First-principles data

Within DFT (PBEsol), ZrRuSi (P-62m) is found to have a heat of formation of -0.98 eV per atom.
intermetallic FePtPdNi (Pmmm, No. 47) was studied in LAK, where its density of states within about 0.2 eV of the Fermi energy equals 0.534 states/eV per atom, its average Fermi velocity equals 4.175 10⁵ m/s, its DOS spin polarization near EF equals -59.12 % and its max. atomic spin moment ms equals 3.472 μB.
Within GW (G0W0@PBE), indium gallium aluminum nitride (InGaAl2N4) (I-4, No. 82) (at a pressure of 7.5 GPa) is found to have a computed electronic band gap of 3.57 eV.
Within HSE06@PBE, a sheet of W2Se3S (remark: doubtful) is found to have an IP of 5.24 eV.
Within DFT-LDA, GeTi2C2Sn (P3m1, No. 156) is found to have a heat of formation of 0.22 eV per atom.
LiZnPO4 (I-4) (+2% uniaxial strain along [001]) was studied in DFT (PBEsol), where its effective mass of electrons equals 0.53 m_e.
SnSi5N8 (Pm, No. 6) was studied in SCAN, where its computed smallest valence-to-conduction band gap at the same k-point equals 3.637 eV.
Within DFT (PBE), tungsten tantalum oxide (WTaO4) (I-4m2, No. 119) (at a pressure of 12 GPa) is found to have a cell volume per atom of 10.7 Å^3/atom.
SrFCl (P4/nmm, No. 129) (at the lattice parameters of BaFCl) was studied in DFT (PBE), where its elastic stiffness constant C11 equals 40.26 GPa, its elastic stiffness constant C12 equals 5.35 GPa, its elastic stiffness constant C13 equals 10.97 GPa, its elastic stiffness constant C33 equals -4.54 GPa and its elastic stiffness constant C44 equals 6.49 GPa.
Within PBE+D4, Sb2SeTe2 (R3m, No. 160) (biaxially strained by -1.6% in the (0001) plane) is found to have a cell volume per atom of 29.5 Å^3/atom. Experiment gives unstrained Sb2SeTe2 (R-3m) a volume of 30.32 Å³/atom (302 K, diffraction).
Within DFT (PBEsol), MnCoS2 (R-3m) is found to have a heat of formation of -0.33 eV per atom.
Within DFT (PBEsol), Rb2Pd3Se4 (Fddd) (+0.5% uniaxial strain along [010]) is found to have a ΔE vs. the undeformed cell of 0.043 meV per atom and a σ_uniaxial (tensile > 0) of 0.149 GPa.
Within DFT (PBEsol), Pd2GeSi (P21, No. 4) (biaxially strained by +1.6% in the (001) plane) is found to have a density of states within about 0.2 eV of the Fermi energy of 0.319 states/eV per atom, a ΔE vs. the undeformed cell of 2.387 meV per atom and a mean biaxial stress (tension positive) of 1.665 GPa.
1T-TaSe2 (P-3m1) (-1% biaxial strain in the (0001) plane) was studied in optB88-vdW (remark: without LO-TO splitting), where its highest-frequency Γ mode without LO–TO splitting equals 256 1/cm.
A sheet of tantalum iridium telluride (TaIrTe4) was studied in DFT (PBE), where its cell length a equals 3.801 angstrom, its lattice parameter b equals 12.55 angstrom, its mean NN distance equals 2.708 angstrom and its thickness t measured between outermost atomic centres equals 4.039 angstrom.
scandium gallium aluminum oxide (ScGa2AlO6) (R3, No. 146) was studied in SevenNet-l3i5 (machine-learned potential), where its cell volume per atom equals 10.1 Å^3/atom.